Computed values

As2In4NP(010) [No. 8], thickness t = 10.3 Å
functional: DFT (r2SCAN)
remark: doubtful: it includes the strain energy of another functional's geometry
surface energy γ: 0.5 J/m2

ordered Cd0.25Hg0.25Zn0.5Se [No. 6]
functional: PBEsol+U
remark: doubtful: it includes the strain energy of another functional's geometry
E_mix (ref. CdZnSe2 and HgZnSe2, both R3m): 0.287 meV/atom

B20 AlPt(001), thickness t = 9.7 Å
functional: PW91
density of states within about 0.2 eV of the Fermi energy: 0.327 states/eV per atom

Pb4Se5Sn [No. 139]
functional: DFT-PBE
minimum optical phonon frequency ω_min at the Γ point (imaginary modes negative): -47.60 1/cm

CuCrS2 [R3m], (11-20) surface, 7.0 Å film
functional: LDA+U
remark: doubtful: it includes the strain energy of another functional's geometry
surface energy γ: 0.9 J/m2

O2Ti [No. 62]
functional: Buckingham (force field)
cell volume per atom: 17 Å³ per atom
lab value: O2Ti (P42/mnm): volume = 10.39 Å³/atom (300 K, diffraction)

rock-salt ScN [Fm-3m], (001) surface, 4.5 Å film
functional: DFT-PBE
E_vac − E_CBM: 2.8 eV

AlAsGaN [No. 156]
functional: RPBE
density of states within about 0.2 eV of the Fermi energy: 0.136 states/eV per atom

MgHg3ZnTe5 [Imm2]
functional: DFT-PBEsol
lattice parameter along the a axis: 4.543 angstrom
b lattice parameter: 4.544 angstrom
cell parameter along the c axis: 31.92 angstrom

GeSi3 [P3m1], neutral Ge vacancy (site 1 of 3), 48-atom cell, Si-rich
functional: DFT-PBEsol
remark: doubtful
ΔE_f: 3.2 eV

ordered W0.5Mo0.5S0.5Se1.5 [No. 156], neutral sulfur-site vacancy (next to 3 Mo), 36-atom supercell, referenced to the pure elements
functional: rev-vdW-DF2
ΔE_f: 3.4 eV

MgCdS2 [P4/mmm], (110) surface, 10.6 Å film
functional: DFT-PBEsol
average nearest-neighbour interatomic distance: 2.595 angstrom
film thickness (nucleus to nucleus): 8.297 angstrom
min. internuclear distance: 2.500 angstrom

FeLiO3Sr [No. 10], fluorine-for-oxygen substitution (site 4 of 4), doped with 16.7% fluorine
functional: DFT-PBEsol
remark: doubtful
spin polarization near E_F: -88.72 %

ordered Sn0.5Ge0.5O2(001) [No. 113], thickness t = 12.2 Å
functional: GLLB-SC
calculated band gap: 2.0 eV

Ta5NbN6 [Pmm2]
functional: DFT (r2SCAN)
lattice parameter along the a axis: 2.942 angstrom
b lattice parameter: 8.662 angstrom
cell parameter along the c axis: 5.097 angstrom

zinc-blende GaAs [F-43m], (110) surface, 6.0 Å film
functional: DFT-PBE
E_vac − E_CBM: 4.8 eV
lab value: electron affinity = 4.07 eV (single crystal, (110) face, photoelectric threshold minus gap)

ordered Mo0.5W0.5Te2 [No. 187], neutral tellurium-site vacancy (next to 3 W), 24-atom supercell, referenced to the pure elements
functional: DFT-PBE
remark: doubtful: it includes the strain energy of another functional's geometry
ΔE_f: 2.6 eV

SnSi3CGe3 [Cm], (010) surface, 9.6 Å film
functional: DFT-PBEsol
vacuum work function: 4.7 eV

CoPd(10-10) [No. 164], thickness t = 6.8 Å
functional: DFT (r2SCAN)
density of states within about 0.2 eV of the Fermi energy: 0.747 states/eV per atom
spin polarization near E_F: -64.07 %
largest single-site spin moment (m_max): 2.109 μB

Cd3SSeTe(010) [No. 8], thickness t = 4.3 Å
functional: DFT-PBEsol
E_vac − E_CBM: 3.7 eV

MnRb2S2 [No. 72], gold-for-manganese substitution, 1-in-6 replacement
functional: r2SCAN+rVV10
remark: not the ground state; doubtful: it includes the strain energy of another functional's geometry
substitution energy E_sub: 2.4 eV

C2Si3 [No. 166], nitrogen-for-carbon substitution (site 2 of 2), 1-in-16 replacement
functional: DFT-PBE
substitution energy E_sub: -0.2 eV

HfZr2TaS8, neutral Zr vacancy (site 1 of 2) in a sheet, 24-atom cell
functional: DFT-PBEsol
thickness between the outermost atoms: 3.029 angstrom
mean outward displacement of first-shell atoms from the defect site: 0.018 angstrom
max. displacement of host atoms: 0.179 angstrom

TiAl3-type Pd3In [I4/mmm], (100) surface, 8.2 Å film
functional: DFT-PBEsol
calculated band gap: 0.0 eV

N5Ti4V(001) [No. 71], thickness t = 14.8 Å
functional: DFT (r2SCAN)
average nearest-neighbour interatomic distance: 2.058 angstrom
film thickness (nucleus to nucleus): 13.30 angstrom
min. internuclear distance: 1.960 angstrom

ordered Sb2Se1.5Te1.5 [No. 10], 2D sheet, 1 layer thick
functional: DFT (r2SCAN)
remark: doubtful: it includes the strain energy of another functional's geometry
formation energy: -0.2 eV atom⁻¹

Cu3Sn(0001) [No. 194], thickness t = 8.4 Å
functional: DFT (r2SCAN)
surface energy γ: 1.0 J/m2

AlCoO3 [No. 148], gallium-for-aluminum substitution, 1-in-8 replacement
functional: DFT-PBEsol
remark: doubtful
calculated largest E_g near the Fermi energy: 1.289 eV
calculated HOMO-LUMO gap: 1.289 eV

AsPSnZn(11-20) [No. 160], thickness t = 4.1 Å
functional: DFT-PBE
E_vac − E_CBM: 4.2 eV

Ga3In2Sb5 [R3m], (11-20) surface, 6.7 Å film
functional: DFT-PBEsol
remark: doubtful
density of states within about 0.2 eV of the Fermi energy: 0.066 states/eV per atom

AgHg3Li12 [No. 221]
functional: PW91
cell volume per atom: 17 Å³ per atom

sulvanite-type Cu3TaS4 [P-43m], Sb substituting for S, 1 in 16
functional: revTPSS
remark: doubtful
net spin magnetic moment per cell: 0.484 μB
largest single-site spin moment (m_max): 0.063 μB